Calculated properties

* Mg2RuCl6 in C2/m: HSE06 calculated Eg^dir 3.68 eV, calculated Eg (with SOC) 3.64 eV
* NaCuMgSnS4 in Pc: HSE06 calculated Eg^dir 2.08 eV, mass density 3.17 g/cm³, energy above the convex hull of competing phases 23 meV/atom
* SrZnO2 in P4/mmm: HSE06 calculated Eg^dir 1.01 eV, calculated Eg (with SOC) 0.59 eV; vs experiment: SrZnO2 (Pnma): band gap 3.95 eV (nanostructure, optical absorption edge)
* CaPb2O2Br2 in Pnma: HSE06 calculated Eg^dir 3.47 eV
* K3CaMg5Al3P8 in P1: HSE06 calculated Eg^dir 2.35 eV
* MnSn2O5 in P-1: HSE06 calculated Eg^dir 1.86 eV, mass density 6.30 g/cm³, energy above the convex hull of competing phases 44 meV/atom
* Sr2YPaO6 in P21/c: HSE06 calculated Eg^dir 5.58 eV
* AlPO4-31 in R-3: HSE06 calculated Eg^dir 7.51 eV, mass density 1.87 g/cm³, energy above the convex hull of competing phases 10 meV/atom; vs experiment: AlPO4 (berlinite (trigonal), P3121): density 2.62 g/cm³ (from lattice parameters)
* orthorhombic NaTaO3 in Pnma: HSE06 calculated Eg^dir 4.21 eV, calculated Eg (with SOC) 4.11 eV; vs experiment: band gap 4.0 eV (perovskite, approximate), band gap 4.1 eV (orthorhombic, direct)
* Bi2O2Se in I4/mmm: HSE06 calculated Eg^dir 2.20 eV
* betaII-Li3VO4: r2SCAN+U+rVV10 calculated Eg^dir 4.54 eV; vs experiment: optical gap 3.87 eV (single crystal, UV-visible transmission edge)
* Na3Al2H9 in P63/m: r2SCAN+rVV10 calculated Eg^dir 3.31 eV